Calculated properties

With PBEsol, we obtain for TiWO5 in Pmc21, orthorhombic an atomic volume of 16 Å³ per atom.
Calculations on Nb6PdPt in Pm-3, cubic with r²SCAN yield a ρ_calc of 10.32 g/cm^3, a mean distance to the closest neighbouring atom of 2.650 Å, a unit cell dimension a of 5.171 Å and an average distance from the Nb site to its 14 nearest neighbors of 3.005 Å.
Calculations on Ti7Ni in I4/mmm, tetragonal with HSE06 yield a theoretical bandgap of 0.0 eV.
Calculations on C8H4N2S2 in P21/c, monoclinic (at 2 GPa) with r²SCAN+D3(BJ) yield an atomic volume of 10 Å³ per atom. Measurements on C8H4N2S2 (P21/c) at ambient pressure find a volume of 11.69 Å³/atom (153 K, diffraction).
Calculations on TlTaF6 in R-3m, rhombohedral with PBEsol yield an atomic volume of 18 Å³ per atom.
With PBEsol, we obtain for Ba2TiOS3 in Immm, orthorhombic (on the lattice of Ba2HfOS3) a Debye temperature from elastic constants of 308.2 K.
With r²SCAN, we obtain for LaSc3As4 in Cmmm, orthorhombic an atomic volume of 23 Å³ per atom.
With BLYP, we obtain for LaRhPtSi2 in P4/nmm, tetragonal a DOS near EF (about ±0.2 eV) of 0.414 states/eV per atom.